DFT results

[PET-OMat (a learned potential that was trained on PBE), at its own relaxed structure and not DFT's] Pb3Y5 in P6_3/mcm, No. 193: E_form = -0.6 eV per atom; vs measured: formation enthalpy -518.4 kJ/mol (high-temperature direct synthesis calorimetry)
[vdW-DF3-opt2] orthorhombic PbCsBr3 in Pnma, No. 62 (remark: it relaxed far from the starting structure): cell length a = 8.518 Å, cell length b = 11.757 Å, c lattice constant = 7.785 Å; vs measured: a = 5.874 Å (perovskite, on the paper's own axes)
[optB88-vdW] PrPt in Pnma: E_form = -1.2 eV per atom; vs measured: PrPt (Cmcm): formation enthalpy -206.9 kJ/mol (298 K, high temperature calorimetry)
[r²SCAN] CsNO3 in P31: E_form = -1.1 eV per atom; vs measured: formation enthalpy -506 kJ/mol, or -1.049 eV/atom (298 K)
[PBE+D3, Reuss's bound, as under hydrostatic pressure] Li2B4O7 in I4_1cd, No. 110: incompressibility = 35 GPa
[optB88-vdW] rock-salt YbS: long-wavelength transverse optical (TO) phonon frequency = 222 cm⁻¹; vs measured: zone-centre TO phonon 195 cm⁻¹ (300 K)
[G₀W₀@r²SCAN] tetragonal BiOBr in P4/nmm, on the r2SCAN+rVV10 structure: theoretical band gap = 3.6 eV; vs measured: band gap 2.7 eV (matlockite, approximate value)
[revTPSS] K3B6O10Br in R3m, No. 160: E_form = -2.4 eV per atom
[GGA-PBE] orthorhombic FeYO3 in Pnma, No. 62 (remark: the highest polar mode's): long-wavelength transverse optical (TO) phonon frequency = 511 cm⁻¹
[HSEsol] orthorhombic CaCl2 in Pnnm, No. 58: mean atomic volume = 27 Å3/atom; vs measured: volume 28.09 Å³/atom (diffraction)
[r²SCAN+D3] ZnTa2O6 in P42/mnm: theoretical lowest direct bandgap = 3.45 eV; vs measured: ZnTa2O6 (Pbcn): band gap 4.36 eV
[BEEF-vdW] PtCaO3 in Cmcm, No. 63: G (polycrystalline average) = 67.0 GPa, polycrystalline elastic modulus E = 173 GPa, isotropic Poisson's ratio = 0.289, elastic stiffness constant C11 = 307 GPa, elastic stiffness constant C12 = 76.5 GPa, elastic stiffness constant C13 = 47.6 GPa